DFT results

Calculations on B_C in CMgNi3 (space group R-3m) (1 in 7) with DFT-r2SCAN yield an energy of substitution of -0.52 eV.
Calculations on Ir_Co in Co2Zr (space group Fd-3m) (1 in 16) with DFT-PBEsol yield a density of electronic states g(E) within roughly 0.4 eV on either side of the Fermi level of 1.226 states/eV per atom, a total magnetic moment per cell of 0.086 μB and a highest spin moment of any atom of 0.008 μB.
Calculations on the (010) facet of ordered InP0.75As0.25 (space group Cm) (8.4 Å film) with HSE06@PBE yield a CBM depth below vacuum of 3.70 eV.
With DFT-PBE, we obtain for a sheet of BN (space group P-6m2) (2 layers) (remark: doubtful) a CBM depth below vacuum of 1.40 eV. Measurements on BN (cubic, F-43m) find an electron affinity of -0.3 eV.
With r2SCAN+rVV10, we obtain for a neutral Cu interstitial in Pb2ScNbO6 (space group Amm2) (30-atom cell, from the pure elements) an E_form of 3.07 eV.
Calculations on the (110) facet of zinc-blende BiGa (9.0 Å film) with r2SCAN+rVV10 yield an ionization potential (IP) of 4.19 eV.
Calculations on spinel Cr2CuS4 with DFT-PBEsol yield a V/N of 16.2 Å³ per atom. In the lab, it shows a volume of 16.86 Å³/atom (diffraction).
With DFT-PBEsol, we obtain for a neutral Zr interstitial in Hf3ZrO8 (space group P-4m2) (48-atom cell) a largest displacement of a host atom of 0.191 Å.
Calculations on the (001) facet of GaGeMn (space group P4/nmm) (17.6 Å film) with DFT-PBEsol (remark: doubtful: it includes the strain energy of another functional's geometry) yield a γ_surf of 1.36 J/m^2.
Calculations on Ag3Cu3Sn2 (space group Pmm2) (under -0.75% of biaxial strain in the (100) plane (on the ordered crystal's own axes)) with DFT-PBE yield a density of electronic states g(E) within roughly 0.4 eV on either side of the Fermi level of 0.242 states/eV per atom.
With PW91, we obtain for N_i^0 in Co3PdSi8 (space group Cmmm) (24-atom cell) a density of electronic states g(E) within roughly 0.4 eV on either side of the Fermi level of 0.238 states/eV per atom.
With DFT-PBEsol, we obtain for the (11-20) facet of CuPt-type In0.5Al0.5P (6.1 Å film) an ionization potential (IP) of 5.48 eV.
With r2SCAN+SOC, we obtain for the (11-20) facet of C2ScTa (space group R-3m) (7.9 Å film) (remark: doubtful: it includes the strain energy of another functional's geometry) a γ_surf of 3.40 J/m^2.
Calculations on the (010) facet of HfN3TiV (space group Imm2) (6.5 Å film) with optB88-vdW yield an E_vac − EF of 2.97 eV.
With DFT-PBE, we obtain for Va_N^0 (next to 3 Si) in N8Si5Zr (space group I-4) (28-atom cell, from the pure elements) an E_form of 4.57 eV.
With EAM (force field), we obtain for the (111) facet of W (4.6 Å film) a γ_surf of 3.35 J/m^2. Measurements on W (bcc, Im-3m) find a mean surface energy of 2.8 J/m².
Calculations on an atomically thin sheet of hexagonal GaTe (space group P63/mmc) (1 layer) with DFT (LDA) yield a calculated band gap of 1.55 eV. Experiment gives GaTe (P63/mmc) a smallest direct gap of 1.45 eV (film, optical transmission).
Calculations on Zr_V (5-fold site) in BiC2V (space group P3m1) (25% Zr) with PBE+D3(BJ) yield a density of electronic states g(E) within roughly 0.4 eV on either side of the Fermi level of 0.400 states/eV per atom, a DOS spin polarization near EF of 2.73 %, a total magnetic moment per cell of 0.247 μB and a highest spin moment of any atom of 0.161 μB.
Calculations on a neutral P vacancy (site 2 of 3) in Ga4Al2N3P3 (space group P3m1) (36-atom cell, from the pure elements) with DFT-PBEsol yield an E_form of 1.32 eV.
With PBE+D3(BJ), we obtain for H_i^0 in ordered In0.5Ga0.5Se (space group P-6m2) (32-atom cell) (remark: doubtful) a calculated maximum gap around the Fermi energy of 0.294 eV.
With LAK, we obtain for ordered Hf0.8Zr0.2C (space group Immm) (remark: doubtful: it includes the strain energy of another functional's geometry) a formation energy per atom of -1.05 eV per atom.
Calculations on the (110) facet of FeRu2Si (space group Fm-3m) (8.3 Å film) with DFT-r2SCAN yield a density of electronic states g(E) within roughly 0.2 eV on either side of the Fermi level of 0.731 states/eV per atom, a DOS spin polarization near EF of 23.27 % and a highest spin moment of any atom of 3.287 μB.
Calculations on the (100) facet of Al2As2GaSb (space group I-4m2) (6.3 Å film) with DFT-PBE yield an ionization potential (IP) of 4.92 eV.
Calculations on ordered SnS1.75Se0.25 (space group Cm) with MACE-MPA-0+D3(BJ) (machine-learned potential) yield a V/N of 22.6 Å³ per atom.